First-principles data

Q: What does DFT-r2SCAN give for BiSbSe3 in Immm?
A: The volume is 27.6 Å³ per atom.

Task: estimate the MACE-MPA-0+D3(BJ) (machine-learned potential) result for ordered Sn0.875Si0.125 in P3m1.
Answer: volume 32.2 Å³ per atom

Q: What does DFT-PBEsol give for wurtzite indium nitride (+1% biaxial strain in the (0001) plane)?
A: The volume is 15.7 Å³ per atom.
In experiments on unstrained InN (P63mc), the volume is 15.39 Å³/atom (diffraction).

Task: estimate the DFT-PBE result for Co2Ni2GeSi3 in Pm (+3% biaxial strain in the (001) plane).
Answer: volume 12.7 Å³ per atom

Task: estimate the PBE+D3(BJ) result for WMoSe2Te2 in P3m1 (+1.5% biaxial strain in the (0001) plane).
Answer: volume 22.4 Å³ per atom

Q: What does DFT-PBE give for Sr2InNbN4 in C2/m?
A: The volume is 14.5 Å³ per atom.

Task: estimate the DFT-PBEsol result for Pb2ZrSnO6 in P4mm (-1% biaxial strain in the (110) plane).
Answer: volume 13.9 Å³ per atom

Task: estimate the DFT-PBE result for CuZnS2 in P3m1.
Answer: volume 19.0 Å³ per atom

Q: What does PET-OMat-S (machine-learned potential) give for Ru4GeSi3 in R3?
A: The volume is 13.6 Å³ per atom.

Q: What does PET-OMat-S (machine-learned potential) give for HfV2O6 in C222?
A: The volume is 20.7 Å³ per atom.

Q: What does DFT-PBE give for schafarzikite-type CoSb2O4?
A: The volume is 15.7 Å³ per atom.

Task: estimate the revPBE result for rutile TiO2 in P42/mnm (-1% biaxial strain in the (001) plane).
Answer: volume 10.7 Å³ per atom
When unstrained TiO2 (P42/mnm) is measured, the volume is 10.39 Å³/atom (diffraction).

Q: What does PET-OMat-S+D3(BJ) (machine-learned potential) give for Sn3SSe5 in P3m1 (-3% uniaxial strain along [0001])?
A: The volume is 24.5 Å³ per atom.

Q: What does PET-OMat-S (machine-learned potential) give for HfZr2Ti2N5 in Immm (-0.5% biaxial strain in the (001) plane)?
A: The volume is 11.1 Å³ per atom.

Q: What does r2SCAN+D3(BJ)-ATM give for Cs3As in Fm-3m (at 2 GPa)?
A: The volume is 38.1 Å³ per atom.
Measurements on Cs3As (P63cm) at ambient pressure find a volume of 46.77 Å³/atom (293 K, diffraction).

Task: estimate the DFT-PBEsol result for InAl2PAs2 in Imm2.
Answer: volume 23.7 Å³ per atom

Task: estimate the PET-MAD-S 1.6 (machine-learned potential) result for cubic rubidium telluride.
Answer: volume 51.6 Å³ per atom

Task: estimate the DFT-PBEsol result for InGaO3 II (at 3 GPa).
Answer: volume 11.4 Å³ per atom
In the lab, InGaO3 (P63/mmc) at ambient pressure shows a volume of 11.42 Å³/atom (diffraction).

Q: What does SevenNet-0 (machine-learned potential) give for ordered Ge0.25Si0.75O2 in C2?
A: The volume is 15.4 Å³ per atom.

Task: estimate the DFT (LDA) result for AuCuO in Cmme.
Answer: volume 14.3 Å³ per atom

Task: estimate the DFT-PBEsol result for CuCo3 in P-6m2 (at 20 GPa).
Answer: volume 9.8 Å³ per atom

Task: estimate the MACE-MPA-0 (machine-learned potential) result for Mo2AlN3 in P-3m1 (at 1.5 GPa).
Answer: volume 9.7 Å³ per atom

Q: What does PBE+U give for Na2NiGe2O6 in Fdd2?
A: The volume is 14.0 Å³ per atom.

Task: estimate the DFT (LDA) result for GeBiSbS4 in I-4m2 (at 2 GPa).
Answer: volume 22.1 Å³ per atom